[PET-OMat-S (machine-learned potential)] intermetallic SrCaCuGa (Amm2, no. 38): cell volume per atom = 28.0 A^3/atom
[SOGGA] barium magnesium oxide Ba3MgO (Pm-3m, no. 221), (001) in-plane biaxial strain of +1%: cell volume per atom = 33.1 A^3/atom
[HSE12] Mo2Co3Pt (P-6m2) (remark: doubtful): cell volume per atom = 14.2 A^3/atom
[r2SCAN] half-Heusler NbFeBi (F-43m): cell volume per atom = 18.4 A^3/atom
[PET-OMat-S (machine-learned potential)] MgCa3As2N6 (P1, no. 1): cell volume per atom = 14.7 A^3/atom
[HSE06] In4As3Bi (P-43m, no. 215): cell volume per atom = 30.8 A^3/atom
[r2SCAN] magnesium zinc oxide Mg3ZnO4 (P4/nmm, no. 129), (001) in-plane biaxial strain of -2.25%: cell volume per atom = 9.1 A^3/atom
[PET-OMat-S (machine-learned potential)] aluminum nitride AlN (Fm-3m, no. 225), (001) in-plane biaxial strain of +1%: cell volume per atom = 8.5 A^3/atom [measured: unstrained AlN (P63mc): volume = 10.43 Å³/atom (diffraction)]
[PBEsol] TaMo2 (Cmme): cell volume per atom = 16.0 A^3/atom
[PET-OMAD-S (machine-learned potential)] intermetallic ZnTi (P4/nmm, no. 129): cell volume per atom = 15.1 A^3/atom
[vdW-DF3-opt1] BiIn2SbS2 (Cm, no. 8), -2% [010] uniaxial strain: cell volume per atom = 28.6 A^3/atom
[r²SCAN+D4+SOC] InGa2B2P5 (R3m), at 1.5 GPa: cell volume per atom = 17.3 A^3/atom
[MACE-MPA-0 (machine-learned potential)] lutetium zirconium titanium phosphide LuZrTi2P2 (I4mm, no. 107), (001) in-plane biaxial strain of +0.75%: cell volume per atom = 17.4 A^3/atom
[rev-vdW-DF2] BiTeS (C2/m, no. 12): cell volume per atom = 30.7 A^3/atom
[HSE06] barium arsenide BaAs3 (C2/m, no. 12): cell volume per atom = 27.8 A^3/atom
[PET-OMAD-S+D3(BJ) (machine-learned potential)] TiAuIn (F-43m): cell volume per atom = 19.7 A^3/atom
[PBEsol] ZnAl2GeN4 (I-4, no. 82): cell volume per atom = 10.9 A^3/atom
[HSE06] calcium palladium boride CaPd3B (P4mm, no. 99): cell volume per atom = 15.6 A^3/atom
[SCAN] intermetallic Ru2PtAl3 (Cmmm, no. 65), P = 4.5 GPa: cell volume per atom = 12.9 A^3/atom
[PET-OMat-S (machine-learned potential)] tungsten aluminum boride W8AlB3 (P422, no. 89): cell volume per atom = 13.2 A^3/atom
[OFR2] Ta2CoRu5 (I4/mmm): cell volume per atom = 14.0 A^3/atom
[r²SCAN+SOC] platinum boride PtB (I41/amd, no. 141): cell volume per atom = 10.8 A^3/atom [measured: PtB (P63/mmc): volume = 9.91 Å³/atom (diffraction)]
[rVV10] α-Bi2SeO5, -0.8% [001] uniaxial strain: cell volume per atom = 16.4 A^3/atom [measured: unstrained Bi2SeO5 (Aem2): volume = 15.91 Å³/atom (293 K, diffraction)]
[HSE06] NaInO2 (I-42d) (remark: doubtful: it relaxed to a cell whose proportions differ from the given one's by over 8%): cell volume per atom = 15.9 A^3/atom